Task: estimate the PBE result for tetragonal Ba2BiNbO6 (P4/mmm) (P = 8 GPa).
Answer: average volume per atom 15 Å³/atom

Q: What does PET-OMat-S (machine-learned potential) give for monoclinic BiGaS3 (P2_1/m)?
A: The Voigt–Reuss–Hill shear modulus is 8.92 GPa, the Hill Young's modulus EH is 23.05 GPa, the Poisson's ratio from the Hill-averaged bulk and shear moduli is 0.292, the speed of sound (longitudinal, polycrystalline) is 2.586 km s⁻¹, the shear sound speed (polycrystalline) is 1.402 km s⁻¹ and the Debye temperature from elastic wave velocities is 154.4 K.

Q: What does PBEsol give for B3PSb2 (P3m1) (-1% biaxial strain in the (0001) plane)?
A: The calculated energy band gap is 0.3 eV.

Q: What does SevenNet-0+D3(BJ) (machine-learned potential) give for Li2V4O11 (C2/m)?
A: The average volume per atom is 11 Å³/atom.

Task: estimate the PET-MAD-S 1.6 (machine-learned potential) result for CsCl-type RuSi (Pm-3m) (-1.5% [001] uniaxial strain).
Answer: average volume per atom 12 Å³/atom

Task: estimate the LDA result for cubic Yb3YNi4Sb4 (P-43m) (P = 12 GPa) (remark: 4f moments left out).
Answer: net magnetic moment μ 0.0 Bohr magnetons per atom

Task: estimate the PBE result for monoclinic VPtTe4 (P2/m) (-2.4% isotropic strain within the (001) plane).
Answer: net magnetic moment μ 0.3 Bohr magnetons per atom

Q: What does LDA give for MgCu2SiO4 (P-3m1) (at 6 GPa) (remark: doubtful)?
A: The DOS near EF (about ±0.2 eV) is 0.283 states/eV per atom.

Q: What does r2SCAN give for NbMnN (I-4m2)?
A: The net magnetic moment μ is 1.0 Bohr magnetons per atom.

Q: What does r2SCAN give for orthorhombic Pb3ZrSn2O9 (Pmm2)?
A: The calculated energy band gap is 2.5 eV.

Q: What does GFN1-xTB (tight binding) give for monoclinic SnPt3Se8 (C2/m)?
A: The calculated energy band gap is 0.0 eV.

Task: estimate the PBEsol result for rhombohedral Ga4InN5 (R-3m) (-1% isotropic strain within the (0001) plane).
Answer: CBM effective mass 0.23 m_e

When unstrained IrTe2 (C2) is measured, the volume is 23.77 Å³/atom (100 K, diffraction).
Q: What does PW91 give for monoclinic IrTe2 (C2/m) (+2% isotropic strain within the (001) plane)?
A: The average volume per atom is 25 Å³/atom.

Task: estimate the HSE06 result for monoclinic SnWO5 (C2).
Answer: calculated Eg^dir 3.826 eV

Experimentally, CsCl (Pm-3m) at ambient pressure has a band gap of 8.2 eV.
Q: What does LDA give for rock-salt CsCl (Fm-3m) (P = 6 GPa)?
A: The calculated Eg^dir is 4.266 eV.

Q: What does TPSS give for Mn2BiCl (P4mm)?
A: The highest spin moment of any atom is 3.571 μ_B.

Task: estimate the PBEsol result for matlockite-type BaFI (P4/nmm) (+0.8% [100] uniaxial strain).
Answer: E_strained − E_unstrained 0.173 meV atom⁻¹ and axial stress under uniaxial loading (tensile positive) 0.312 GPa

Q: What does PBE give for tetragonal YInAlSb3 (I4mm)?
A: The average volume per atom is 28 Å³/atom.

Q: What does PBE give for monoclinic VNi3GeSi3 (Pm)?
A: The ⟨d⟩ from the V site to its 10 NNs is 2.616 angstrom.

Q: What does LDA give for KLiTaNbO6 (R3) (remark: doubtful: it includes the strain energy of another functional's geometry)?
A: The formation energy is -3.0 eV/atom.

Task: estimate the PET-OMat-S+D3(BJ) (machine-learned potential) result for orthorhombic CaMgAsI (Pmm2) (+3% isotropic strain within the (001) plane).
Answer: lowest zone-center optical phonon frequency (negative if imaginary) 43.23 1/cm

Task: estimate the rev-vdW-DF2 result for orthorhombic ScB2N3 (Fmm2) (in the AlB2N3 lattice).
Answer: calculated energy band gap 0.0 eV

Q: What does PBE+D3(BJ) give for NbPCl (P-6m2) (at 6 GPa)?
A: The DOS near EF (about ±0.4 eV) is 0.588 states/eV per atom.

When ZnS (F-43m) is measured, the Poisson's ratio is 0.31 (cubic, polycrystal, 293 K), the longitudinal speed of sound is 5.38 km/s (sphalerite), the transverse speed of sound is 2.56 km/s (sphalerite, mean value for mineral) and the Debye temperature is 350 K (zinc blende, from elastic constants).
Task: estimate the LDA result for zinc-blende ZnS (F-43m).
Answer: Poisson's ratio from the Hill-averaged bulk and shear moduli 0.311, speed of sound (longitudinal, polycrystalline) 5.513 km s⁻¹, shear sound speed (polycrystalline) 2.885 km s⁻¹ and Debye temperature from elastic wave velocities 359.9 K

Q: What does rev-vdW-DF2 give for tetragonal CoAgAl (I4mm) (-1.6% [001] uniaxial strain)?
A: The Fermi velocity averaged over the Fermi surface is 4.542 10⁵ m/s, the E_strained − E_unstrained is 0.802 meV atom⁻¹ and the axial stress under uniaxial loading (tensile positive) is -1.214 GPa.

Q: What does PBE+D3(BJ) give for monoclinic Ag3Ga3Se5Te (Cm)?
A: The formation energy is -0.2 eV/atom.

Q: What does WC give for MgZnO2 (Pmn21)?
A: The bulk modulus B is 110 GPa.

Q: What does PBE give for orthorhombic TiTaMo4 (Amm2) (+2.4% [001] uniaxial strain)?
A: The unit cell dimension a is 4.435 angstrom, the b is 3.177 angstrom, the lattice parameter c is 13.87 angstrom, the ρ_calc is 10.41 g/cm^3, the average nearest-neighbor distance ⟨dNN⟩ is 2.729 angstrom and the smallest first-neighbour distance of titanium is 2.729 angstrom.

Task: estimate the r2SCAN+rVV10 result for tetragonal MnFeO2 (I4_1/amd).
Answer: net magnetic moment μ 2.2 Bohr magnetons per atom

Task: estimate the LDA result for tetragonal MgZnCl4 (P-4m2) (-2% [110] uniaxial strain) (remark: doubtful).
Answer: hole effective mass (harmonic mean over directions) 1.685 m_e

Q: What does GFN1-xTB (tight binding) give for trigonal TaW2MoS8 (P3m1) (+1.5% [1-100] uniaxial strain) (remark: doubtful: it relaxed to a cell whose proportions differ from the given one's by over 8%)?
A: The DOS near EF (about ±0.4 eV) is 0.243 states/eV per atom, the E_strained − E_unstrained is 1.943 meV atom⁻¹ and the axial stress under uniaxial loading (tensile positive) is 2.365 GPa.

Measurements on unstrained AuTe2Cl (Cmcm) find a volume of 26.16 Å³/atom (diffraction).
Q: What does PET-OMat-S (machine-learned potential) give for AuTe2Cl (Cmcm) (+1% uniaxial strain along [100])?
A: The average volume per atom is 28 Å³/atom.